DFT results

- AgZn2AlTeS3 (space group Pmn21): r²SCAN ρ_calc 4.49 g/cm3, energy relative to the most stable decomposition products 48 meV/atom, cohesive energy 3.37 eV per atom
- (001) V4Ru2Pt3 surface (space group I4/mmm): r²SCAN work function 4.98 eV
- Ca2NBr (space group R-3m), (10-14) surface: r²SCAN γ_surf 0.50 J/m²
- Pb18Ti5WO36 (space group Cm): r2SCAN+rVV10 (remark: the magnetic order is undecided) maximum atomic magnetic moment μ_max 0.16 μ_B, saturation magnetic polarisation Js 0.00 T, energy of the lowest non-ferromagnetic order relative to the ferromagnetic state 0.0 meV per magnetic atom
- hexagonal diamond silicon (space group P63/mmc): HSE calculated electronic band gap 0.96 eV; vs experiment: band gap = 1.2 eV (4-layer polytype, optical transmission)
- Li2AuSn (space group F-43m): r²SCAN ρ_calc 8.05 g/cm3, cohesive energy 3.01 eV per atom, Fermi-level density of states 0.245 per eV per atom
- PtTh2N2 (space group P-3m1): r²SCAN ρ_calc 11.59 g/cm3, energy relative to the most stable decomposition products 37 meV/atom, cohesive energy 7.08 eV per atom
- Sc4C2SI (space group R-3m): r²SCAN bulk modulus B0 102 GPa
- Ru3Sn4Sb3 (space group Im-3m), hydrogen in an interstitial position: r²SCAN binding energy of an extra hydrogen atom to the host lattice -0.91 eV, volume change on inserting one H atom 6.1 Å3, change in total magnetization of the cell upon insertion of one H atom 0.00 μ_B
- Ca4PtO6 (space group R-3c): r²SCAN Wulff-shape surface energy Σγ_hkl A_hkl/ΣA_hkl 1.17 J/m², proportion of the equilibrium particle surface occupied by the dominant facet type 54 %, flatness of the equilibrium crystal habit 1, elongation of the equilibrium crystal shape 1.54, particle sphericity from the Wulff construction 0.92, formation energy of a 5-nanometer particle -2.457 eV per atom
- C15 NbCo2 (space group Fd-3m): r²SCAN V/N 13.0 A^3/atom; vs experiment: volume = 12.95 Å³/atom (diffraction)
- (131) TiWB3 surface (space group Cmcm): r²SCAN work function 4.63 eV
- K2Pt8P (space group Amm2): r²SCAN bulk modulus B0 146 GPa
- NiRu2Os7Cu6Zn2H2 (space group P3m1): r²SCAN ρ_calc 14.44 g/cm3, energy relative to the most stable decomposition products 82 meV/atom, cohesive energy 5.22 eV per atom, Fermi-level density of states 0.49 per eV per atom
- (010) LaMn2Ni3 surface (space group Cmmm): r²SCAN (remark: on the Ni side of (010), next to La, Mn and Ni) dissociative chemisorption energy of N2 with fragments on neighbouring sites at the r²SCAN level -1.83 eV
- (001) Hf4AsN4Te surface (space group Cmmm): r²SCAN γ_surf 0.15 J/m²